Simulation summary

[HSE06@PBE] In2SeS (P3m1), sheet, 2 layers: computed bandgap = 1.80 eV
[r²SCAN] cubic ZnCd3Te4 (Pm-3m, #221): computed bandgap = 0.00 eV
[WC] face-centered cubic lead(001), film 14.8 angstroms in thickness: computed bandgap = 0.00 eV; vs measured: bulk Pb (Fm-3m): band gap = 0 eV (a metal, no gap)
[LDA] trigonal Ga2PAs (P3m1, #156): computed bandgap = 0.58 eV; vs measured: Ga2PAs (alloy, F-43m): band gap = 2.0 eV (300 K)
[r²SCAN] trigonal InAlNSb(11-20) (P3m1, #156), film 5.8 angstroms in thickness (remark: doubtful: so small a gap may close between the k-points): computed bandgap = 0.04 eV
[GGA-PBEsol] NiAs-type chromium monotelluride(10-10), film 3.6 angstroms in thickness: computed bandgap = 0.00 eV; vs measured: bulk CrTe (B8_1 (NiAs type), P63/mmc): band gap = 0 eV (metallic, no gap)
[r²SCAN] ScAlO3 (R3c): computed bandgap = 5.38 eV
[B3LYP] orthorhombic YSc2N3(001) (Cmcm, #63), film 9.3 angstroms in thickness: computed bandgap = 1.70 eV
[HSE06] NiIBr, nanosheet: computed bandgap = 2.35 eV
[SCAN] triclinic HfPbGeSiO8 (P-1, #2): computed bandgap = 1.82 eV
[r²SCAN+D3(BJ)] trigonal InGaSe2 (P-3m1, #164), nanosheet, thickness 1 layer: computed bandgap = 2.04 eV
[HSE06+D3(BJ)] wurtzite InN (P63mc): computed bandgap = 0.71 eV; vs measured: band gap = 0.7 eV (approximate)
[B3LYP] tetragonal CrMoO6 (P4cc, #103): computed bandgap = 1.08 eV
[GGA-PBE] rhombohedral Si3C(11-20) (R3m, #160), film 3.4 angstroms in thickness: computed bandgap = 0.80 eV
[HSE06] K4HfZrF12 (C2): computed bandgap = 8.21 eV
[GGA-PBEsol] NbMn, (010)-oriented slab, approximately 11 Å thick, {110} in cubic notation: computed bandgap = 0.00 eV